DFT results

Crystal, Symmetry, Theory, Cell volume per atom [Å3/atom], measured
orthorhombic AmCrB₄, "Cmmm, no. 65", r²SCAN, 10.1, -
orthorhombic LiNbO₃, "Pnma, no. 62", PBE, 11.4, "LiNbO3 (R3c): volume 10.62 Å³/atom (300 K, diffraction)"
rhombohedral NaTl₂O₂F₃, "R-3m, no. 166", r2SCAN+rVV10, 14.1, -
hexagonal Ti₃O₃(BO₃), "P6₃/m, no. 176", PBE, 10.9, -